Simulation summary

| formula | space group | case | functional | remark | average volume per atom [Å3/atom] | expt. |
|---|---|---|---|---|---|---|
| I | I4/mmm | - | HSE06+D3(BJ) | - | 34.7 | I (Cmce): volume 42.63 Å³/atom (diffraction) |
| In3Se4 | R-3m | -3.6% uniaxial strain along [1-100] | rVV10 | - | 26.1 | - |
| B8 MgTe | - | +3% biaxial strain in the (0001) plane | TPSS | - | 27.7 | unstrained MgTe (P63mc): volume 32.42 Å³/atom (diffraction) |
| K2In3 | I4/mmm | - | r2SCAN+D3(BJ)-ATM | - | 35.1 | - |
| CoPt2Pd5 | I4/mmm | - | DFT-PBEsol | - | 14.2 | - |
| KAlSe2 | I-42d | - | DFT-HSE06 | - | 29.1 | - |
| Cu3Ti-type Cu3Sn | - | -2.4% uniaxial strain along [010] | PET-OMAD-S (machine-learned potential) | - | 13.7 | unstrained Cu3Sn (Pmmn): volume 14.05 Å³/atom (diffraction) |
| Mo3Ag | Pm-3n | - | DFT-r2SCAN | - | 15.8 | - |
| Co5AlCu | I4mm | -0.8% biaxial strain in the (001) plane | EAM (force field) | doubtful: it relaxed to a cell whose proportions differ from the given one's by over 8% | 11.8 | - |
| BaNi3Si | P4/nmm | - | SevenNet-0 (machine-learned potential) | - | 18.0 | - |
| CO2 | Pa-3 | - | HSE06+D3 | - | 15.1 | volume 14.82 Å³/atom (150 K, diffraction) |
| Cd2Zn4S2TeSe3 | Cm | -1% uniaxial strain along [001] | Stillinger-Weber (force field) | - | 24.3 | - |